{"formula": "Cu3AsS4", "sg": "Pmn21", "expt.": "volume = 18.46 Å³/atom (diffraction)", "xc": "DFT-PBE", "volume per atom [Å³/atom]": 19}
{"formula": "HfWO5", "sg": "Pm, No. 6", "case": "under biaxial strain of +4.5% in the (100) plane", "xc": "DFT-PBEsol", "lattice constant a [Å]": 3.837, "length of lattice vector b [Å]": 3.962, "cell length c [Å]": 6.848, "crystal density [g/cm^3]": 7.287, "mean NN distance [Å]": 1.925, "shortest center-to-vertex distance in the W coordination polyhedron [Å]": 1.788}
{"formula": "Hg2Cd4Se3Te3", "sg": "P3m1, No. 156", "xc": "r2SCAN+D3(BJ)", "B0 [GPa]": 47}
{"formula": "B2 AlRu", "xc": "DFT (LDA)", "mean density of states in a window of roughly ±0.2 eV centred on EF [states/eV per atom]": 0.752, "Fermi-surface average of vF [10⁵ m/s]": 5.823}
{"formula": "Ge3Si3N8", "sg": "C2", "case": "+0.5% uniaxial strain along [100]", "xc": "PET-MAD-S 1.6 (machine-learned potential)", "E_strained − E_unstrained [meV per atom]": 0.292, "uniaxial stress (tension positive) [GPa]": 1.798}
{"formula": "Ge2VSbTe5", "sg": "P3m1, No. 156", "xc": "DFT (LDA)", "ΔHf [eV atom⁻¹]": -0.1}
{"formula": "PbZnO2", "sg": "Pmma, No. 51", "case": "with the lattice vectors of SnZnO2", "xc": "rev-vdW-DF2", "mean NN distance [Å]": 2.070, "average Pb-site bond length (4 nearest neighbors) [Å]": 2.325}
{"formula": "ordered Ge0.5Si0.5S2", "sg": "I-4, No. 82", "case": "under biaxial strain of -1% in the (001) plane", "xc": "DFT-PBEsol", "calculated smallest valence-to-conduction band gap at the same k-point [eV]": 2.551}